Simulation summary

orthorhombic LaInGaSn (#47) by PBEsol => average DOS within approximately ±0.2 eV of the Fermi level 0.487 states/eV per atom, VRH shear modulus G 34.65 GPa, polycrystalline Young's modulus (Hill) 87.90 GPa, Drude plasma energy ħω_p averaged over directions 5.895 eV, ⟨ρλ⟩ (orientational average) 13.12 10⁻¹⁶ Ω m², isotropic Poisson ratio (VRH) 0.269
Heusler NbCo$_2$Al (#225), (001) in-plane biaxial strain of +1.6% by BEEF-vdW => average DOS within approximately ±0.2 eV of the Fermi level 0.272 states/eV per atom, average Fermi velocity 3.523 10⁵ m/s, DOS spin polarization near E$_F$ 94.78 %, maximum spin magnetic moment on a single atom 1.053 μB, total energy per atom referenced to zero strain 5.635 meV/atom, average in-plane stress (σ$_{xx}$ + σ$_{yy}$)/2 (tensile > 0) 4.426 GPa [measured: unstrained NbCo2Al (Fm-3m): ordered moment = 0.67 μB (for Co)]
HfZrSe2Te2 (P3m1) by vdW-DF3-opt2 => average DOS within approximately ±0.2 eV of the Fermi level 0.207 states/eV per atom
SrLuZn2Ga2 (P-3m1) by TM => average DOS within approximately ±0.2 eV of the Fermi level 0.417 states/eV per atom
cubic CrIr$_3$ (#221), (110) in-plane biaxial strain of +1.5% by LDA (VWN) => average DOS within approximately ±0.2 eV of the Fermi level 0.777 states/eV per atom, average Fermi velocity 5.272 10⁵ m/s, DOS spin polarization near E$_F$ 40.50 %, maximum spin magnetic moment on a single atom 1.568 μB
orthorhombic NbMo$_2$ (#63) by TPSS => average DOS within approximately ±0.2 eV of the Fermi level 0.513 states/eV per atom
Pt by PBEsol => average DOS within approximately ±0.2 eV of the Fermi level 1.803 states/eV per atom, average Fermi velocity 4.336 10⁵ m/s, Drude plasma energy ħω_p averaged over directions 8.882 eV, ⟨ρλ⟩ (orientational average) 3.454 10⁻¹⁶ Ω m² [measured: plasma energy = 6.6 eV (300 K, infrared Drude fit)]
tetragonal In$_3$AuAs$_4$ (#121) by MS-PBEl => average DOS within approximately ±0.2 eV of the Fermi level 0.502 states/eV per atom
tetragonal PdInAgCu (#99) by HSE06 => average DOS within approximately ±0.2 eV of the Fermi level 0.279 states/eV per atom, average Fermi velocity 10.15 10⁵ m/s
tetragonal CaAl$_3$Zn (#107) by AM05 => average DOS within approximately ±0.2 eV of the Fermi level 0.203 states/eV per atom
trigonal SnPt$_2$Se$_6$ (#164), (0001) in-plane biaxial strain of +1.5% by r2SCAN+D3(BJ)+SOC => average DOS within approximately ±0.2 eV of the Fermi level 0.105 states/eV per atom, total energy per atom referenced to zero strain 5.058 meV/atom, average in-plane stress (σ$_{xx}$ + σ$_{yy}$)/2 (tensile > 0) 2.326 GPa
tetragonal Sr$_2$YLaIr (#123) by HSE06 => average DOS within approximately ±0.2 eV of the Fermi level 0.821 states/eV per atom, VRH shear modulus G 17.25 GPa, polycrystalline Young's modulus (Hill) 44.63 GPa, C11 60.53 GPa, C12 14.59 GPa, C13 22.27 GPa
tetragonal TiNi$_2$Si$_2$ (#127), constrained to the MoNi$_2$Si$_2$ lattice by PBEsol => average DOS within approximately ±0.2 eV of the Fermi level 0.614 states/eV per atom, DOS spin polarization near E$_F$ 0.58 %
tetragonal Zr$_2$As (#139), under an applied pressure of 8 GPa by HSE06 => average DOS within approximately ±0.2 eV of the Fermi level 0.459 states/eV per atom
hexagonal TaNb$_3$C$_2$N$_2$ (#187) by SCAN => average DOS within approximately ±0.2 eV of the Fermi level 0.393 states/eV per atom
tetragonal Ca$_2$CuO$_4$ (#139), constrained to the Sr$_2$CuO$_4$ lattice by TM => average DOS within approximately ±0.2 eV of the Fermi level 0.533 states/eV per atom
tetragonal Fe$_2$CuAl$_3$ (#123), under uniaxial strain of +0.75% in the [110] direction by LDA => average DOS within approximately ±0.2 eV of the Fermi level 0.823 states/eV per atom, DOS spin polarization near E$_F$ -17.78 %, maximum spin magnetic moment on a single atom 0.135 μB
orthorhombic Ag$_2$In (#63) by PBEsol => average DOS within approximately ±0.2 eV of the Fermi level 0.271 states/eV per atom, Drude plasma energy ħω_p averaged over directions 7.870 eV, ⟨ρλ⟩ (orientational average) 10.10 10⁻¹⁶ Ω m²
tetragonal NbIr (#123), (110) in-plane biaxial strain of +1.6% by vdW-DF-cx => average DOS within approximately ±0.2 eV of the Fermi level 0.857 states/eV per atom, average Fermi velocity 6.056 10⁵ m/s, total energy per atom referenced to zero strain 7.062 meV/atom, average in-plane stress (σ$_{xx}$ + σ$_{yy}$)/2 (tensile > 0) 4.228 GPa
cubic AsCu$_3$ (#221), under an applied pressure of 3 GPa by PBEsol => average DOS within approximately ±0.2 eV of the Fermi level 0.274 states/eV per atom
rock-salt CdSe by SCAN (remark: doubtful: the average over energy may be far from the value at the Fermi level itself, and can even change the other way) => average DOS within approximately ±0.2 eV of the Fermi level 0.212 states/eV per atom, average Fermi velocity 3.335 10⁵ m/s
hexagonal WCoGe (#186), constrained to the NbCoGe lattice by WC => average DOS within approximately ±0.2 eV of the Fermi level 0.998 states/eV per atom
tetragonal TaSb$_2$ (#129) by HSE06 => average DOS within approximately ±0.2 eV of the Fermi level 0.466 states/eV per atom
Ti3Cu (Pm-3n), on the lattice of Ti3Pd by BEEF-vdW (remark: doubtful: the average over energy may be far from the value at the Fermi level itself, and can even change the other way) => average DOS within approximately ±0.2 eV of the Fermi level 1.418 states/eV per atom